Computed values

When In$_{3}$Sb$_{2}$As (#139) (-0.8% uniaxial deformation along [110]) is calculated with DFT-r2SCAN, the V/N is 26.4 Å^3/atom.
When Ta$_{3}$Ni$_{2}$ (#139) is calculated with r2SCAN+rVV10, the V/N is 14.9 Å^3/atom.
When Mo$_{5}$Fe$_{3}$Ni$_{2}$ (#8) (under an applied pressure of 10 GPa) is calculated with DFT-r2SCAN, the V/N is 13.0 Å^3/atom.
We ran rVV10 on C7H4BrNS (No. 4) and found that its V/N is 12.3 Å^3/atom.
When ordered Cs$_{0.5}$Na$_{0.5}$O (#15) is calculated with DFT-r2SCAN, the V/N is 20.5 Å^3/atom.
We ran GAM on KAg$_{2}$TlSe$_{2}$ (#164) and found that its V/N is 30.6 Å^3/atom.
When VCu$_{7}$ (#225) is calculated with DFT-PBEsol, the V/N is 11.8 Å^3/atom.
When Hg2Cd3Te5 (R3m) (-1% biaxial strain in the (11-20) plane) is calculated with PET-OMAD-S (machine-learned potential), the V/N is 34.1 Å^3/atom.
We ran DFT-HSE06 on Gd$_{3}$AlO (#115) (under an applied pressure of 3 GPa) and found that its V/N is 21.2 Å^3/atom.
We ran HISS on Sc5P4S (I4/mmm) (at 3 GPa) and found that its V/N is 17.9 Å^3/atom.
Measurements on SmBi2O4Cl (P4/mmm) find a volume of 16.90 Å³/atom (diffraction). We ran DFT-HSE06 on SmBi2O4Cl (P4/mmm) and found that its V/N is 17.1 Å^3/atom.
We ran DFT-PBEsol on BaPb$_{2}$Te$_{3}$ (#164) and found that its V/N is 36.1 Å^3/atom.
We ran DFT-PBEsol on Ta$_{2}$Nb$_{4}$As$_{3}$Bi$_{3}$ (#8) and found that its V/N is 19.8 Å^3/atom.
We ran PET-OMat-S (machine-learned potential) on BaAl$_{2}$ZrO$_{6}$ (#14) (under an applied pressure of 5 GPa) and found that its V/N is 13.5 Å^3/atom.
When ZrNbIr$_{10}$ (#12) is calculated with HISS, the V/N is 14.5 Å^3/atom.
As measured, Ca2CuO3 (Immm) at ambient pressure has a volume of 12.56 Å³/atom (diffraction). When Ca$_{2}$CuO$_{3}$ (#71) (under an applied pressure of 20 GPa) is calculated with DFT-r2SCAN, the V/N is 10.9 Å^3/atom.
When ScAuIn (#189) is calculated with HSE12s, the V/N is 20.5 Å^3/atom.
When Li10SnP2S12 (P42mc) is calculated with MACE-MPA-0 (machine-learned potential), the V/N is 20.2 Å^3/atom.
We ran rigid-ion Morse (force field) on Ni$_{2}$CrAl$_{3}$O$_{8}$ (#166) and found that its V/N is 9.6 Å^3/atom.
When Ta6ZrRu (I4/mmm) is calculated with PET-MAD-S 1.6 (machine-learned potential), the V/N is 17.8 Å^3/atom.
When ZnZrF6 (P-31c) is calculated with SevenNet-l3i5 (machine-learned potential), the V/N is 15.0 Å^3/atom.
We ran rev-vdW-DF2 on As2Ga2S3Te3 (R3m) (+0.5% biaxial strain in the (0001) plane) and found that its V/N is 23.5 Å^3/atom.
We ran DFT-r2SCAN on Co$_{2}$CuPtPd$_{2}$Si$_{6}$ (#6) (remark: doubtful: the cells may differ in a second way, such as a distortion that only some of them made, so their differences needn't come from the stated change) and found that its V/N is 14.4 Å^3/atom.
When Rb$_{2}$Hg$_{3}$Ti$_{2}$S$_{8}$ (#2) is calculated with DFT-r2SCAN, the V/N is 27.9 Å^3/atom.